Ga5Al3Se8 [P3m1, no. 156], -2% biaxial strain in the (0001) plane by r2SCAN+D3(BJ) => unit cell dimension a 3.675 Å, c 32.72 Å, density 4.606 g/cm3, ⟨dNN⟩ 2.429 Å, shortest bond length from Al to its first coordination sphere 2.418 Å, longest center-to-vertex distance in the Al coordination polyhedron 2.483 Å
rutile GeO2, +0.5% biaxial strain in the (001) plane by DFT (PBEsol) => unit cell dimension a 4.449 Å, c 2.878 Å, density 6.100 g/cm3, ⟨dNN⟩ 1.884 Å, shortest bond length from O to its first coordination sphere 1.884 Å, longest center-to-vertex distance in the O coordination polyhedron 1.929 Å [experimental value: unstrained GeO2 (argutite (tetragonal), P42/mnm): a = 4.395, c = 2.852 Å; unstrained GeO2 (tetragonal, P42/mnm): density 6.239 g/cm³ (298 K)]
Li3Ag [Fm-3m, no. 225] by DFT (PBEsol) => unit cell dimension a 6.368 Å, density 3.311 g/cm3, ⟨dNN⟩ 2.757 Å, shortest bond length from Ag to its first coordination sphere 2.757 Å, longest center-to-vertex distance in the Ag coordination polyhedron 2.757 Å [experimental value: a = 6.515 Å (X-ray powder diffraction)]
Cu3S2Se [P-6m2, no. 187], -3% biaxial strain in the (0001) plane by DFT (PBEsol) => unit cell dimension a 3.687 Å, c 16.86 Å, density 5.585 g/cm3, ⟨dNN⟩ 2.206 Å, shortest bond length from Cu to its first coordination sphere 2.129 Å, longest center-to-vertex distance in the Cu coordination polyhedron 2.316 Å
In2B4N3P3 [Amm2, no. 38], at 6 GPa by PBE+D3(BJ) => unit cell dimension a 5.911 Å, cell length b 3.157 Å, c 17.04 Å, density 4.260 g/cm3, ⟨dNN⟩ 1.686 Å, shortest bond length from In to its first coordination sphere 1.966 Å
Ti2WMoSi4 [Pm, no. 6] by DFT (PBE) => unit cell dimension a 4.862 Å, cell length b 4.039 Å, c 5.957 Å, density 6.928 g/cm3, ⟨dNN⟩ 2.530 Å, conventional unit-cell parameter β 91.40 deg
KBa4Sb3O [I4/mcm], -0.75% biaxial strain in the (010) plane by r2SCAN meta-GGA => unit cell dimension a 8.896 Å, c 16.56 Å, density 4.916 g/cm3, ⟨dNN⟩ 2.862 Å, shortest bond length from K to its first coordination sphere 3.564 Å, longest center-to-vertex distance in the K coordination polyhedron 3.582 Å [experimental value: unstrained KBa4Sb3O (I4/mcm): a = 8.824, c = 16.594 Å]
Pb2SnS2Se [P3m1, no. 156] by DFT (PBE) => unit cell dimension a 4.258 Å, c 10.45 Å, density 6.846 g/cm3, ⟨dNN⟩ 2.974 Å